First-principles data

rev-vdW-DF2//r2SCAN+rVV10 predicts that the reaction ZrCl* + 3 F* → Zr vacancy + ZrF3Cl(g) at a top Zr atom (originally bonded to 6 F) on β-ZrF4(-111) (1.80 nm² cell) (remark: not checked against measurements) has a desorption energy of the etching product of 1.96 eV.
ωB97M-V//ωB97X-D3(BJ) predicts that the gas-phase ion-pair formation e⁻ + SeOF4 → SeF4⁺ + O⁻ + e⁻ (remark: not checked against measurements; unsure, as CCSD(T) disagrees) has a reaction threshold energy from thermochemistry at 0 K of 12.66 eV.
r²SCAN predicts that an O atom (bonded to 4 In; to 3 In and 1 Ga without the defect; 2.18 Å from the defect) at an O vacancy holding one H (charge -1; as H on metal; the missing O was bonded to 3 In and 1 Ga; nearest metals Ga at 1.4 Å, In at 2.0 Å, In at 2.5 Å, In at 3.6 Å and Ga at 3.9 Å) in amorphous In-Ga-Zn oxide (In:Ga:Zn = 3:1:1) (remark: such values missed their lab check; a learned potential made the glass; metals trap two of the electrons, and in HSE06 such forms are almost never as stable as charge +1) has a C_Q(¹⁷O) of 3.48 MHz and an asymmetry parameter η of the electric field gradient tensor of 0.75.
r2SCAN+rVV10 predicts that a gain peak (mostly the Si-H stretch of SiH bonded to three Si) in the infrared difference spectrum (after less before, reacting groups only, field normal to the surface, 20 cm-1 line width) of the step Si-H* + Si(nPr)Cl3 → Si-Si(nPr)Cl2* + HCl on H-saturated Si(100)-2×1 (two H per dimer, one on each Si) (1.2 nm² supercell) (remark: not checked against measurements; this method's intensities are noisy on Si and Ge, and weak ones by twofold or more; the product may have lower forms) has an integrated absorption intensity A gained per cell, as for one IR line of equal height of 12 km/mol.
DD-PBE0 on r2SCAN+rVV10 geometries predicts that a coherent periodic TiO2/HfO2 multilayer in the anatase structure with (001)-oriented layers (bilayer period of 1 + 1 cation planes, mechanically free, symmetry C2) (remark: not checked against measurements) has a theoretical band gap of 4.3 eV.
optB88-vdW//rev-vdW-DF2 gives the reaction CH3OH* → CH3* + OH* on Ir(211) (remark: the same calculation in rev-vdW-DF2 missed its lab check) an Ea from the adsorbed reactant of 1.44 eV and an apparent activation barrier, referenced to the gas-phase reactant of 0.51 eV.
CCSD(T)//ωB97X-D3(BJ) predicts that the gas-phase ion-pair formation e⁻ + AuCl(CNMe) → Au(CNMe)⁺ + Cl⁻ + e⁻ (CNMe: methyl isocyanide) (remark: not checked against measurements) has a reaction threshold energy from thermochemistry at 0 K of 7.55 eV.
ωB97X-D3(BJ) gives gaseous [(ZnBr2)2]⁺ (doublet, cation of: zinc dibromide dimer) a Zn–Zn interatomic distance of 3.051 Å and a shortest Zn–Br interatomic distance of 2.209 Å.
r2SCAN+rVV10 gives atomic Cl/Pd(111), clean surface (0.95 adsorbates per nm²) (remark: this method missed its lab check) an E_ads (negative for stable adsorption) of -3.45 eV and an E_ads (vs. ½ Cl2) of -2.14 eV.
r²SCAN predicts that TiPt8 in I4/mmm, No. 139 has a unit cell dimension a of 8.3549 Å and a c-axis lattice parameter of 3.9093 Å. In experiments on it, a = 8.312, c = 3.897 Å (diffraction).
scalar-relativistic r2SCAN gives an isolated neutral Cr–Os atom pair (lowest-energy electronic solution found) a HOMO energy at 0.7 Å of -4.45 eV, a HOMO energy at 0.8 Å of -4.18 eV, a HOMO energy at 0.9 Å of -4.19 eV, a HOMO energy at 1 Å of -4.20 eV, a HOMO energy at 1.1 Å of -3.38 eV and a HOMO energy at 1.2 Å of -3.44 eV.
r2SCAN+rVV10 gives monoclinic (P21/c) Hf0.5Zr0.5O2 with Y on 3.12% of the cation sites and Ta on 3.12% of the cation sites (stress-free, one quasi-random Hf15Zr15YTaO64 cell) an εr^S (static, mean) of 18.7, a smallest eigenvalue of the static εr tensor at zero strain change of 15.3, an intermediate principal static dielectric constant (strain-clamped) of 19.6 and a largest principal static dielectric constant at fixed strain of 21.3.
r2SCAN+rVV10 gives a freestanding (011)-oriented Hf0.5Zr0.5O2 thin film 8 cation layers thick, cut from the ferroelectric orthorhombic Pca2_1 phase (bulk polarization along c, layer-by-layer Hf/Zr ordering, no adsorbates, face labels follow the as-cut polarization) (remark: not checked against measurements) a total energy of the corresponding bulk phase relative to the bulk m-phase (P21/c) of 38.7 meV per cation.
optB88-vdW//r2SCAN+rVV10 gives the reaction MoF6 → MoF5* + F* on clean cobalt (0001) surface (0.84 nm² surface unit cell) (remark: not checked against measurements; other bonds change too) a ΔE, separated reactants → adsorbed products, annealed surface of -1.59 eV.
r2SCAN+rVV10 predicts that Pt adatom on suspended single-layer 1H-MoS2 with a single Nb_Mo substitution (at the saddle point for penetration through the sheet) has a nearest-neighbor Pt–Nb distance of 2.86 Å and a ΔE_def(sheet) of 6.48 eV.
r2SCAN + harmonic transition-state theory gives interstitial H (H_i) diffusion in NbN (niobium(III) nitride) in P-6m2, No. 187 (direction of maximum diffusivity [001], in H2 at 1 bar, extrapolated from infinite dilution, quantum tunneling and compound phases not considered) (remark: not checked against measurements) a log10 permeability in atoms/(m·s) at 100 °C of -8.8, a log10 permeability in atoms/(m·s) at 400 °C of 3.9 and a log10 permeability in atoms/(m·s) at 800 °C of 9.8.
ωB97M-V//ωB97X-D3(BJ) gives an intermediate of the gas-phase ligand exchange Ti(N(CH3)2)4 + AlH(CH3)2 → TiH(N(CH3)2)3 + Al(N(CH3)2)(CH3)2 (singlet, with both the old and the new bonds) (remark: not checked against measurements) a relative enthalpy ΔH at 298 K (isolated reactants taken as zero) of -129.1 kJ/mol.
RPBE//r2SCAN+rVV10 predicts that the ligand transfer F* + AlCl2(CH3) → Cl* + AlFCl(CH3), which hands Cl to a top Si atom (originally bonded to 3 O and 1 F) on α-cristobalite SiO2(101) with 4.9 F atoms per nm² (surface unit cell of 1.63 nm²) (remark: not checked against measurements) has an adsorption energy of the unreacted molecule (negative = exothermic) of 0.08 eV, a ΔEr from isolated reactants to desorbed products of 0.29 eV, a final-state energy before desorption, relative to the separated reactants of 1.09 eV and a desorption energy of the product molecule of -0.79 eV.
r²SCAN predicts that Au migration by the vacancy mechanism in TiAlN2 in I41/amd (an ordered alloy, on N's site, paired with a vacancy of N) has a net Bader charge of the Au atom in the transition state of -1.21 e, a magnetic moment of Au at the transition state of 0.0 Bohr magnetons, a transition-state relaxation volume of 22.1 Å3, a closest Au-Al contact in the saddle-point configuration of 2.31 Å, a closest Au-Ti contact in the saddle-point configuration of 2.40 Å and a closest Au-N contact in the saddle-point configuration of 2.68 Å.
ωB97X-D3(BJ) gives the gas-phase oxidative addition Ru(C2H5)Cp(CO) + CH4 → RuH(C2H5)(CH3)Cp(CO) a q_Hirshfeld(Ru) in the first reactant of 0.29 e, a C–H bond length (reacting bond, second reactant) of 1.10 Å, a Mayer bond order in reactant 2 of the C–H bond involved in the reaction of 1.00 and a Hirshfeld atomic charge q(C) in the second reactant of -0.17 e.
harmonic transition-state theory on r2SCAN+rVV10//rev-vdW-DF2 predicts that Al(C2H5)Cl* dissociation to Al(C2H5)* + Cl* on the CoAl(110) surface exposing both Al and Co (remark: the same calculation in rev-vdW-DF2 missed its lab check on barriers; the slab's lower magnetic state isn't used) has a log10 of the forward rate constant in s⁻¹ at 200 °C of 10.8, a log10 of the forward rate constant in s⁻¹ at 300 °C of 11.1, a log10 of the forward rate constant in s⁻¹ at 400 °C of 11.2 and a 300 °C reverse rate constant per site at unit coverages, log10(k/s⁻¹) of 8.9.
GGA-PBEsol predicts that Cl on As's site in zinc-blende InAs in F-43m (charge +2) (remark: the host's gap nearly or wholly closes in this functional) has an isotropic on-site force constant of Cl of 1.4 eV/Å².
r2SCAN with semicore states predicts that an O atom (bonded to 1 In and 3 Zn at 1.97 to 2.16 Å) in a-InZnO (In:Zn = 1:5) (non-defective cell, melt-quench realization 1) (remark: such values missed their lab check; a learned potential made the glass) has a C_Q(¹⁷O) of -2.68 MHz.
transition-state theory on r2SCAN+rVV10 gives the reaction O-H* + HfCp(NMe2)3 → O-Hf(C5H5)(NMe2)2* + HNMe2 (HfCp(NMe2)3 = (cyclopentadienyl)tris(dimethylamido)hafnium) on hydroxylated m-ZrO2(-111) with 4.5 × 10¹⁴ bridging OH/cm² (1.33 nm² supercell, gas pressure 10 Pa) (remark: not checked against measurements; a lower, reacted state exists) an Arrhenius activation energy for desorption of the gaseous product at 250 °C of 1.25 eV, a log₁₀ of the Arrhenius prefactor for desorption of the gaseous reaction product, in s⁻¹, at 250 °C of 17.8 and a decadic logarithm of the rate constant for release of the gaseous product from the surface in s⁻¹ at 250 °C of 5.7.